DFT results

Q: What does HISS give for C<sub>10</sub>H<sub>3</sub>Br<sub>2</sub>Cl<sub>2</sub>IN<sub>2</sub> [P1] (at 2 gigapascals)?
A: The calculated smallest direct gap is 4.266 eV and the hole mass (harmonic mean over directions) is 3.610 m_e.

Q: What does r2SCAN+D3(BJ) give for Ga<sub>2</sub>BPAs<sub>2</sub> [Imm2]?
A: The hole mass (harmonic mean over directions) is 0.194 m_e.

Task: estimate the PBEsol result for TiAlSe<sub>3</sub> [Pnma].
Answer: volume 19.7 Å³/atom

Task: estimate the rev-vdW-DF2 result for Hf<sub>3</sub>PtS<sub>8</sub> [P-3m1].
Answer: electron effective mass 0.56 m_e

Q: What does r2SCAN give for CaYCo<sub>2</sub>Ga [Imm2]?
A: The formation energy is -0.12 eV/atom.

Task: estimate the rev-vdW-DF2 result for NbW<sub>3</sub>S<sub>7</sub>Se [P3m1].
Answer: density of states within about 0.4 eV of the Fermi level 0.217 states/eV per atom

Task: estimate the r2SCAN-L result for Y<sub>2</sub>Ge<sub>2</sub>Te<sub>7</sub> [C2/m].
Answer: density of states within about 0.4 eV of the Fermi level 0.364 states/eV per atom

Q: What does r2SCAN give for Ba<sub>2</sub>In<sub>7</sub>Sn [P-4m2] (at 1 gigapascals) (remark: doubtful)?
A: The density of states within about 0.2 eV of the Fermi level is 0.253 states/eV per atom.

Q: What does HSE06 give for B20 cobalt monogermanide?
A: The calculated band gap is 0.00 eV.
In the lab, it shows a band gap of 0 eV (metallic, no gap).

Q: What does r2SCAN+rVV10 give for LaAu<sub>6</sub>Si<sub>2</sub> [P4/mmm] (+0.8% equibiaxial strain in (001))?
A: The density of states within about 0.2 eV of the Fermi level is 0.366 states/eV per atom, the energy relative to the unstrained cell is 0.296 meV/atom and the mean in-plane stress, positive in tension is 0.349 GPa.

Task: estimate the MACE-MPA-0 (machine-learned potential) result for Ti<sub>4</sub>PtNiAl<sub>6</sub> [Imm2] (+0.5% equibiaxial strain in (001)).
Answer: energy relative to the unstrained cell 0.392 meV/atom and mean in-plane stress, positive in tension 0.816 GPa

Q: What does optB88-vdW give for Ga<sub>5</sub>Te<sub>6</sub> [C2/m] (remark: doubtful: it includes the strain energy of another functional's geometry)?
A: The formation energy is -0.19 eV/atom.

Q: What does GLLB-SC give for calcium ferrite-type CaAl2O4 [Pnma]?
A: The calculated band gap is 8.61 eV.

Q: What does r2SCAN give for Ti<sub>3</sub>W<sub>3</sub>Al<sub>2</sub>C<sub>4</sub> [P3m1] (+1.6% [0001] uniaxial strain)?
A: The volume is 12.3 Å³/atom.

Task: estimate the r2SCAN+D3(BJ) result for HfTiVS<sub>6</sub> [P312] (remark: doubtful).
Answer: density of states within about 0.2 eV of the Fermi level 0.351 states/eV per atom

Task: estimate the AM05 result for CuAuInSn2 [P3m1].
Answer: volume 22.1 Å³/atom

Task: estimate the HSE06 result for CsPbBr3 [P4/mbm].
Answer: lattice constant a 8.272 Å, lattice constant c 6.034 Å, density 4.663 g/cm³, mean distance to the nearest neighbour 3.158 Å, shortest distance from Br to its first shell of neighbours 3.008 Å and longest distance from Br to its first shell of neighbours 3.017 Å
In experiments on CsPbBr3 (orthorhombic, Pnma), the density is 4.86 g/cm³.

Task: estimate the PBEsol result for chalcopyrite copper aluminium diselenide (under uniaxial strain of +1% in the [001] direction, other dimensions fixed).
Answer: calculated smallest direct gap 0.906 eV
When unstrained CuAlSe2 (I-42d) is measured, the band gap is 2.6 eV.

Task: estimate the MACE-MPA-0 (machine-learned potential) result for MgScTa [I4mm] (on the lattice of MgScZr).
Answer: bulk modulus 45 GPa

Q: What does PBEsol give for Pt<sub>3</sub>NiZn [Cmcm] (↑↓↑↓ spin stacking of (001) planes)?
A: The calculated band gap is 0.00 eV.

Task: estimate the vdW-DF result for ScBr<sub>2</sub>I [C2/m].
Answer: formation energy -2.00 eV/atom

Task: estimate the LDA result for Mn<sub>5</sub>In [Cmmm].
Answer: density of states within about 0.2 eV of the Fermi level 1.019 states/eV per atom, spin polarisation near the Fermi level 5.47 % and largest spin moment on one atom 2.857 μB

Q: What does r2SCAN give for ordered GeS<sub>0.5</sub>Te<sub>0.5</sub> [R3m] (remark: doubtful: it relaxed to a cell whose proportions differ from the given one's by over 8%)?
A: The lowest optical phonon at the zone centre (negative if imaginary) is 56.44 cm⁻¹.

Q: What does HSE06 give for Ti<sub>4</sub>NiAg [P4/mmm] (+2% equibiaxial strain in (110))?
A: The calculated band gap is 0.00 eV.